LiCeZnAs2 (P3m1)
functional: HSE06
calculated band gap: 1.1 eV

Cr(O2)F4 (P-1)
functional: HSE06
calculated band gap: 0.8 eV

Rb2PdI2Br2 (Pmm2)
functional: HSE06
calculated band gap: 1.9 eV

C16H14Cl2N4OZn (P-1)
functional: HSE06
calculated band gap: 4.5 eV

C6H11NO3S (C2)
functional: HSE06
calculated band gap: 5.6 eV

K2YGaCl6 (R3)
functional: HSE06
calculated band gap: 4.7 eV

LaNi2Sn2 (P4/nmm)
functional: r²SCAN
calculated band gap: 0.0 eV

Na2MnO2 (C2/c)
functional: HSE06
calculated band gap: 2.3 eV

Tl3NpPu2Te6 (C2/m)
functional: HSE06
calculated band gap: 1.4 eV

KBaVS4 (P2_1/m)
functional: HSE06
calculated band gap: 2.5 eV

KMnIn2Cl5 (Cmc21)
functional: r2SCAN+U+rVV10
calculated band gap: 2.8 eV

RhSbBr6 (C2)
functional: HSE06
calculated band gap: 1.8 eV

KCeCu2Cl8 (P-1)
functional: HSE06
calculated band gap: 0.8 eV

C3H8ClNO4 (P21/c)
functional: HSE06
calculated band gap: 8.2 eV

Ba3CoO4 (C2/c)
functional: HSE06
calculated band gap: 3.4 eV

CeCoSiN (P4/nmm)
functional: HSE06
calculated band gap: 0.0 eV

MgHf2S4 (C2/m)
functional: HSE06
calculated band gap: 0.0 eV

MgIrPdSn (F-43m)
functional: r²SCAN
calculated band gap: 0.0 eV

cubic vacancy-ordered double perovskite rubidium hexaiodotellurate(IV)
functional: HSE06
calculated band gap: 1.7 eV
observed: Rb2TeI6 (P4/mnc): optical gap 1.46 eV (300 K, diffuse reflectance)

GdCu2O4 (I4_1/a)
functional: HSE06
calculated band gap: 1.9 eV

NaNdTiO4 (P4/nmm)
functional: HSE06
remark: 4f levels left out
calculated band gap: 4.3 eV

Ni3Cr10O18 (P-3)
functional: HSE06
calculated band gap: 4.0 eV

Ca2ZnRhO6 (C2/m)
functional: HSE06
calculated band gap: 1.2 eV

Mn2Ti3V(PO4)6 (P1)
functional: HSE06
calculated band gap: 1.6 eV

AlCrNbO6 (P42nm)
functional: HSE06
calculated band gap: 1.6 eV

C5H11Cl3GaN (P-1)
functional: HSE06
calculated band gap: 6.7 eV

MgHfPt2Bi2 (I-42d)
functional: HSE06
calculated band gap: 0.0 eV

SrMg3Ir (P4/nmm)
functional: r²SCAN
calculated band gap: 0.0 eV

C6H4N2O7U (C2)
functional: r2SCAN+rVV10
calculated band gap: 2.5 eV

Mg2Pt3Al9 (Cmcm)
functional: r²SCAN
calculated band gap: 0.0 eV

Fr3Rb2(O2)4 (C2/m)
functional: HSE06
calculated band gap: 0.0 eV

Y3Rh2Pd (P4/mmm)
functional: r²SCAN
calculated band gap: 0.0 eV